Computed values

We ran r2SCAN meta-GGA on half-Heusler PtHfGe (+0.8% [001] uniaxial strain) and found that its volume is 19.2 Å³/atom.
When greenockite (CdS) is calculated with DFT (PBEsol), the volume is 24.8 Å³/atom. In experiments on CdS (P63mc), the volume is 25.12 Å³/atom (diffraction).
We ran DFT-LDA on CsCl-type AlRh and found that its volume is 12.9 Å³/atom.
We ran SCAN on B1 BaSe (biaxial ε∥ = +2%, (001) plane) and found that its volume is 38.1 Å³/atom. In experiments on unstrained BaSe (Fm-3m), the volume is 35.94 Å³/atom (diffraction).
When cubic BAs (biaxial ε∥ = +2%, (001) plane) is calculated with PET-OMat-S (machine-learned potential), the volume is 14.4 Å³/atom. Experiment gives unstrained BAs (F-43m) a volume of 13.63 Å³/atom (diffraction).
We ran r2SCAN meta-GGA on K3Sb [P63/mmc] and found that its volume is 43.0 Å³/atom. In experiments on it, the volume is 42.02 Å³/atom (diffraction).
We ran r2SCAN meta-GGA on WGeTa [I4mm] and found that its volume is 16.1 Å³/atom.
When wurtzite GaN [P63mc] (at 4 GPa) is calculated with PBEsol+D3(BJ), the volume is 11.4 Å³/atom. As measured, GaN (P63mc) at ambient pressure has a volume of 11.52 Å³/atom (diffraction).